Simulation summary

- tetragonal intermetallic TiTa (P4/nmm, no. 129): OFR2 (remark: doubtful: it includes the strain energy of another functional's geometry) ΔEf 0.08 eV/atom
- monoclinic HfZrH4S4 (C2/m, no. 12): PET-OMAD-S+D3(BJ) (machine-learned potential) ΔEf -0.98 eV/atom
- tetragonal ZrSiO4 (I41/amd, no. 141): SCAN+rVV10 ΔEf -3.55 eV/atom; vs expt.: formation enthalpy -2034 kJ/mol, or -3.514 eV per atom
- monoclinic intermetallic Sr6LiMgPd6 (C2/m, no. 12): r2SCAN ΔEf -0.57 eV/atom
- rhombohedral Ti2SnN (titanium tin nitride) (R3m, no. 160): PBEsol ΔEf -1.21 eV/atom
- Cs2SrMnBr6 (P-3m1): HSE06 ΔEf -1.93 eV/atom
- tetragonal ZrTiGe (zirconium titanium germanide) (I4/mmm, no. 139): HSE06 (remark: doubtful: it includes the strain energy of another functional's geometry) ΔEf -0.80 eV/atom
- cubic intermetallic NbRuNiAl (F-43m, no. 216): PET-OMat-S (machine-learned potential) ΔEf -0.42 eV/atom
- trigonal intermetallic Mg3Ag2Ga4Al2 (P-3m1, no. 164): LDA (remark: doubtful: it includes the strain energy of another functional's geometry) ΔEf -0.11 eV/atom
- orthorhombic intermetallic NbCuSn (Pnma, no. 62): BEEF-vdW (remark: doubtful: it includes the strain energy of another functional's geometry) ΔEf 0.02 eV/atom
- NbSe2Br2 (C2/m), sheet, 1 layer: rVV10 ΔEf -0.82 eV/atom
- Cs2MgMnF6 (P4/mmm): r2SCAN ΔEf -3.25 eV/atom